At the DFT (r2SCAN) level, Bi1 Cd1 Tb1 Te1 (space group P3m1) shows a volume per atom of 34.0 Å³/atom.
At the DFT (r2SCAN) level, ScFePtGa7 (space group I4mm) shows a volume per atom of 16.8 Å³/atom.
At the optB86b-vdW level, F2 O1 Ti1 (space group P4/mmm) shows a volume per atom of 14.1 Å³/atom.
According to DFT (r2SCAN), Al1 Cd2 Na1 O4 (space group I-42m) has a volume per atom of 14.1 Å³/atom.
At the rev-vdW-DF2 level, Au1 Br1 Cl2 (space group C2/c) shows a volume per atom of 27.6 Å³/atom.
At the DFT (r2SCAN) level, KAg2PS4 (space group I-42m) shows a volume per atom of 22.7 Å³/atom. Measurements on KAg2PS4 (I-42m) find a volume of 22.56 Å³/atom (diffraction).
According to DFT (r2SCAN), K3 O12 Sc2 V3 (space group C2/c) has a volume per atom of 15.5 Å³/atom.
At the DFT (r2SCAN) level, Al1 Li1 Si1 (space group F-43m) shows a volume per atom of 17.2 Å³/atom. When it is measured, the volume is 17.38 Å³/atom (diffraction).
At the DFT-PBE level, Bi1 H2 Nb2 Te1 (space group R3m) shows a volume per atom of 19.0 Å³/atom.
According to DFT (r2SCAN), thortveitite-type Cd2As2O7 has a volume per atom of 13.8 Å³/atom. Measurements on it find a volume of 13.55 Å³/atom (293 K, diffraction).
According to r²SCAN+D4, Mo1 P1 Te1 (space group P63/mmc) has a volume per atom of 20.9 Å³/atom.
According to DFT (r2SCAN), Ba1 In1 Pd2 Sn1 (space group P4/nmm) has a volume per atom of 24.6 Å³/atom.
According to DFT (r2SCAN), AuGe (space group P63/mmc) has a volume per atom of 19.6 Å³/atom.
At the r²SCAN+rVV10 level, H1 Rb2 (space group R-3m) shows a volume per atom of 43.5 Å³/atom.
At the DFT-PBEsol level, Na3PtH4 (space group Pmmm) shows a volume per atom of 13.1 Å³/atom.
According to DFT (r2SCAN), Pt1 W3 (space group P21/m) has a volume per atom of 15.6 Å³/atom.
At the r²SCAN+D4 level, Br4 Mo1 O2 Zn1 (space group C2) shows a volume per atom of 25.1 Å³/atom.
According to DFT (r2SCAN), LaRh2Ga2 (space group P4/nmm) has a volume per atom of 18.8 Å³/atom.
According to DFT (r2SCAN), Ir1 Lu1 P1 (space group Pnma) has a volume per atom of 16.2 Å³/atom.
At the r²SCAN+rVV10 level, F2 Ge2 O1 (space group P-1) shows a volume per atom of 15.8 Å³/atom.
According to r²SCAN+rVV10, Ga2S3 (space group Imm2) has a volume per atom of 21.4 Å³/atom. Experimentally, Ga2S3 (Cc) has a volume of 21.34 Å³/atom (294 K, diffraction).
According to DFT (r2SCAN), CsCl-type LaTl has a volume per atom of 31.5 Å³/atom. In the lab, it shows a volume of 30.49 Å³/atom (diffraction).
According to DFT (r2SCAN), GaAlO3 (space group Pnma) has a volume per atom of 8.8 Å³/atom.
According to r²SCAN+rVV10, Ag3 Ba4 (space group I-43d) has a volume per atom of 38.2 Å³/atom.